DFT results

orthorhombic BeSeTe4Zn4 (Imm2) (+0.5% (100) biaxial strain) was studied in PET-OMat-S+D3(BJ) (machine-learned potential), where its atomic volume equals 25.9 Å^3/atom.

orthorhombic Br4O4Sc3V (Fmm2) (under 6 GPa) was studied in vdW-DF2, where its atomic volume equals 18.8 Å^3/atom.

MnRh2Si (Fm-3m) was studied in r2SCAN meta-GGA, where its atomic volume equals 13.1 Å^3/atom.

In2Al4N3As3 (P3m1) was studied in vdW-DF2, where its atomic volume equals 19.5 Å^3/atom.

Within SevenNet-0 (machine-learned potential), chalcopyrite copper aluminium disulphide is found to have an atomic volume of 18.7 Å^3/atom. Experiment gives CuAlS2 (I-42d) a volume of 18.57 Å³/atom (diffraction).

Within r2SCAN meta-GGA, Sr2SnO4 (Cmce) (-2% biaxial strain in the (100) plane) is found to have an atomic volume of 14.5 Å^3/atom.

orthorhombic CuIn3Rh2 (Cmmm) was studied in GGA-PBEsol, where its atomic volume equals 16.3 Å^3/atom.

Within HSEsol, tetragonal CuGeTi2 (P4/mmm) (+1% (001) biaxial strain) is found to have an atomic volume of 14.5 Å^3/atom.

Within HSE06 hybrid DFT, rhombohedral Hg2Mg3Te5 (R3m) (under 2 GPa) is found to have an atomic volume of 32.8 Å^3/atom.

rhombohedral AlGa3Mg2O8 (R3m) (-1.5% (0001) biaxial strain) was studied in r2SCAN meta-GGA, where its atomic volume equals 9.8 Å^3/atom.

Within r2SCAN meta-GGA, IrCu (I41/amd) is found to have an atomic volume of 13.0 Å^3/atom.

Within Tersoff (force field), tetragonal Ge2Si (I4_1/amd) (+1% (110) biaxial strain) is found to have an atomic volume of 22.0 Å^3/atom.

Within PET-MAD-S 1.6 (machine-learned potential), V4LiCuC2 (P-6m2) is found to have an atomic volume of 11.9 Å^3/atom.

Within GFN1-xTB (tight binding), trigonal AlBGa2P4 (P3m1) is found to have an atomic volume of 19.6 Å^3/atom.

Within optB88-vdW, orthorhombic BaGa (Cmcm) is found to have an atomic volume of 34.3 Å^3/atom.

Within MACE-MPA-0 (machine-learned potential), cubic O8Sr6Zr (Fm-3m) (+4.5% strain applied along the [111] axis) is found to have an atomic volume of 18.3 Å^3/atom.

cubic Nb2TaTi (Fm-3m) was studied in GGA-PBEsol, where its atomic volume equals 17.2 Å^3/atom.

Within GGA-PBEsol, tetragonal Ca2NSbZn (P4/mmm) is found to have an atomic volume of 19.5 Å^3/atom.

Within r²SCAN+D3(BJ)-ATM, orthorhombic Cu2K2SSe (Amm2) is found to have an atomic volume of 27.7 Å^3/atom.

Within GGA-PBEsol, NiPtPd8Bi2 (C2/m) is found to have an atomic volume of 15.7 Å^3/atom.

Within HSE06 hybrid DFT, monoclinic CsCu4RbS8V2 (Pm) is found to have an atomic volume of 24.5 Å^3/atom.

Within PET-OMat-S+D3(BJ) (machine-learned potential), rhombohedral I6Na2Pt (R-3) (+3% strain applied along the [11-20] axis) is found to have an atomic volume of 33.6 Å^3/atom.

trigonal CuScSe2 (P-3m1) was studied in MACE-MPA-0+D3(BJ) (machine-learned potential), where its atomic volume equals 18.8 Å^3/atom.

hexagonal Ni2Ta (P6/mmm) was studied in GGA-PBEsol, where its atomic volume equals 12.7 Å^3/atom. In experiments on Ni2Ta (I4/mmm), the volume is 13.11 Å³/atom (diffraction).